Ga2SiS (I-42d), (110) surface, 11.7 Å film by r2SCAN+D3(BJ)-ATM -> computed lowest direct bandgap 1.371 eV
C1 Cl1 O2 Pb1 (No. 12), (110) facet, 4.1 Å thick layer by HSE12s -> computed lowest direct bandgap 4.939 eV
SrIn2N2 (P63/mmc) by BEEF-vdW -> computed lowest direct bandgap 0.300 eV
Ca2Ni3O8 (C2/m), (110) surface, 5.0 Å film by HSEsol -> computed lowest direct bandgap 1.944 eV
Cd3 Se4 Sn1 (No. 121), (100) facet, 9.4 Å thick layer by HISS -> computed lowest direct bandgap 0.669 eV
F3 K1 Li2 (No. 139), (100) facet, 9.4 Å thick layer by N12-SX -> computed lowest direct bandgap 7.685 eV
Fe4 Ge6 Hf1 (No. 121) by GGA-PBEsol -> computed lowest direct bandgap 0.396 eV
Lu2Te3 (R-3), (11-20) surface, 14.6 Å film by HSE -> computed lowest direct bandgap 1.796 eV
La4N2O3 (C2/m), (010) surface, 7.3 Å film by HSE12 -> computed lowest direct bandgap 2.615 eV
Cs2In2As2O (C2/m) by HSEsol -> computed lowest direct bandgap 1.562 eV
Cd3SSeTe (Cc), (010) surface, 3.8 Å film by HSE -> computed lowest direct bandgap 2.687 eV
ordered CaCuP0.5As0.5 (No. 187), (11-20) facet, 4.1 Å thick layer by BEEF-vdW -> computed lowest direct bandgap 0.808 eV
Ir1 O4 Ti1 (No. 109), (110) facet, 9.3 Å thick layer by HSE12s -> computed lowest direct bandgap 0.443 eV
Ca1 F1 N1 Sr1 (No. 160) by HSE -> computed lowest direct bandgap 2.921 eV
K2 S4 Sr1 Zn2 (No. 12), (010) facet, 6.0 Å thick layer by HSE -> computed lowest direct bandgap 2.613 eV
ordered WS1.4Se0.6 (No. 8), free-standing 2D crystal, N = 2 layers by HSE06+D3(BJ) -> computed lowest direct bandgap 2.126 eV, hole conductivity effective mass (directional harmonic mean) 0.928 m0; vs measured: WS1.4Se0.6 (alloy, P63/mmc): optical gap = 1.81 eV (1 layer, micro-photoluminescence peak)
Ag1 Rb1 S3 (No. 15), (001) facet, 3.5 Å thick layer by HISS -> computed lowest direct bandgap 3.551 eV
Br1 Cl2 Tl1 (No. 8), free-standing 2D crystal, layer count 1 by HSE06+D3 -> computed lowest direct bandgap 3.309 eV
Ba2 P1 Sb1 Sn1 (No. 11), (100) facet, 14.7 Å thick layer by r²SCAN -> computed lowest direct bandgap 0.524 eV
ordered Cd0.5Hg0.5S (No. 156), (11-20) facet, 10.4 Å thick layer by GGA-PBEsol -> computed lowest direct bandgap 1.170 eV
Bi1 Cl6 Li2 Rb1 (No. 148), (11-20) facet, 9.9 Å thick layer by HSE -> computed lowest direct bandgap 4.515 eV
O8 Sn3 Sr2 (No. 12), (110) facet, 11.1 Å thick layer by HISS -> computed lowest direct bandgap 4.511 eV
La2 N2 Pt1 (No. 139), (110) facet, 10.5 Å thick layer by HSE -> computed lowest direct bandgap 0.389 eV
Cu1 Mg1 P2 Y1 (No. 156), (11-20) facet, 4.0 Å thick layer by WC -> computed lowest direct bandgap 1.523 eV
Ti2HgBr4 (C2/m), (010) surface, 5.2 Å film by HSE -> computed lowest direct bandgap 1.363 eV
Br2 H1 La1 (No. 194), free-standing 2D crystal, N = 2 layers by HSE06+D3 -> computed lowest direct bandgap 5.157 eV
Ac1 Br2 I1 (No. 63), (010) facet, 12.2 Å thick layer by HSE -> computed lowest direct bandgap 4.002 eV
Bi1 Lu1 O4 (No. 13), (010) facet, 10.8 Å thick layer by GGA-PBEsol (remark: doubtful: the cells may differ in a second way, such as a distortion that only some of them made, so their differences needn't come from the stated change) -> computed lowest direct bandgap 0.981 eV
SnGe3Se3Te (R3m), (11-20) surface, 4.0 Å film by HSE -> computed lowest direct bandgap 1.525 eV
Hg1 Se2 Te1 (No. 12), free-standing 2D crystal, N = 2 layers by GW (G0W0 from r2SCAN) -> computed lowest direct bandgap 1.777 eV
As3 Ga2 In1 (No. 20), (110) facet, 11.0 Å thick layer by GGA-PBEsol -> computed lowest direct bandgap 1.052 eV
As2 Ga3 Sb1 (No. 157), (10-10) facet, 6.2 Å thick layer by HSE -> computed lowest direct bandgap 1.744 eV